At the PBEsol+SOC level, FeSc4Zn3 (P4/mmm, tetragonal) shows a DOS within ~0.2 eV of E_F of 0.784 states/eV per atom.
At the LDA level, Nb2AlC MAX phase (P63/mmc) shows a DOS within ~0.2 eV of E_F of 0.397 states/eV per atom.
According to HSE06+D3, C28H26Si2 (P-1, triclinic) (remark: doubtful) has a reciprocal of the direction-averaged inverse hole effective mass of 2.893 m_e.
At the PET-OMat-S (machine-learned potential) level, MoN2Nb (P-3m1, trigonal) shows a bulk modulus of 320 GPa.
According to PET-OMat-S (machine-learned potential), NiCo5Ge3 (P63/mcm) has an atomic volume of 11.6 A^3/atom.
At the PBEsol level, Sr2AlNbO6 (P4/mmm) (-2% uniaxial strain along [001]) shows a calculated direct band gap of 1.069 eV.
At the HSE06 level, gallium tantalate (P1, triclinic) shows a calculated VBM–CBM gap of 4.69 eV. Experimentally, GaTaO4 (P2/c) has a band gap of 4.61 eV (powder, diffuse reflectance).
According to r²SCAN-L, lanthanum dicarbide (Fm-3m, cubic) has a calculated VBM–CBM gap of 0.00 eV. Experiment gives LaC2 (phase not stated) a band gap of 0 eV (a metal, no gap).